Computed values

NdMg2 (Fd-3m) by DFT (r2SCAN) => volume 27.2 Å³ per atom; vs measured: volume 27.16 Å³/atom (diffraction)
rhombohedral AlGeSe (No. 166) by r2SCAN+rVV10 => volume 24.2 Å³ per atom
monoclinic AgBeGeLiS4 (No. 7) by hybrid DFT (HSE06) => volume 19.3 Å³ per atom
hexagonal B4Re3 (No. 194) by DFT-PBEsol => volume 9.8 Å³ per atom
orthorhombic AgAlS2 (No. 33), no spin by r2SCAN+rVV10 => volume 21.0 Å³ per atom; vs measured: AgAlS2 (P3m1): volume 18.14 Å³/atom (diffraction)
Heusler Co2MnTi (No. 225) by DFT (r2SCAN) => volume 12.5 Å³ per atom
trigonal Al2Ni6O9 (No. 162) by r2SCAN+U => volume 9.2 Å³ per atom
tetragonal Ru4Si6Th (No. 121) by r2SCAN+rVV10 => volume 16.3 Å³ per atom
tetragonal GaTe2Tl (No. 122) by r2SCAN+rVV10 => volume 33.4 Å³ per atom; vs measured: GaTe2Tl (I4/mcm): volume 30.48 Å³/atom (diffraction)
orthorhombic Mg3Nb2O8 (No. 64) by DFT (r2SCAN) => volume 12.0 Å³ per atom
tetragonal Ca2CdSnTe4 (No. 123) by r2SCAN+rVV10 => volume 31.0 Å³ per atom
rhombohedral N8Sc6W (No. 166) by DFT (r2SCAN) => volume 12.3 Å³ per atom